Within hybrid DFT (HSE06), a 2D sheet of rhombohedral Sb2Te3 (antimony(III) telluride) (R-3m, rhombohedral) (1 layer) is found to have a CBM depth below vacuum of 4.1 eV. HgGaAlTe4 (C2) was studied in DFT (PBEsol), where its volume equals 32 Å³/atom. Within DFT (LDA), the (10-10) facet of hexagonal GeMo (P6/mmm, hexagonal) (6.2 Å film) (remark: doubtful: it includes the strain energy of another functional's geometry) is found to have a surface energy σ of 2.1 J m-2. Within DFT (PBEsol), orthorhombic Ni3Pt (Cmmm, orthorhombic) (remark: doubtful) is found to have a net magnetization of 0.6 Bohr magnetons per atom. Experiment gives Ni0.75Pt0.25 (alloy) a saturation moment per atom of 0.44 μB. scotlandite (lead sulfite) was studied in MACE-MPA-0 (machine-learned potential), where its volume equals 16 Å³/atom. When PbSO3 (P21/m) is measured, the volume is 14.77 Å³/atom (diffraction). Within DFT (LDA), a neutral gallium vacancy (site 2 of 2) in trigonal ordered In0.75Ga0.25Se (P3m1, trigonal) (48-atom cell) (remark: doubtful) is found to have a net spin magnetisation per cell of 0.002 μ_B and a maximum site-projected spin moment of 0.000 μ_B. Within DFT (LDA), the (010) surface of WMoSi4 (Cmmm) (15.8 Å film) (remark: doubtful: it includes the strain energy of another functional's geometry) is found to have a surface energy σ of 2.7 J m-2. Within DFT (PBE), the (11-20) facet of rhombohedral CoNiSi4 (R-3m, rhombohedral) (5.7 Å film) is found to have a surface energy σ of 1.6 J m-2.